DFT results

Q: What does r²SCAN give for IrF3 in R-3c?
A: The shear modulus (Hill average) is 29.60 GPa, the Young's modulus (Hill average) is 77.69 GPa, the elastic constant C11 is 102.4 GPa, the elastic constant C12 is 39.37 GPa, the elastic constant C13 is 60.80 GPa and the elastic constant C33 is 97.70 GPa.

When unstrained GaTe (C2/m) is measured, the volume is 29.94 Å³/atom (diffraction).
Q: What does GGA-PBEsol give for rock-salt GaTe in Fm-3m (-1% uniaxial strain along [111])?
A: The volume is 24.3 Å³/atom.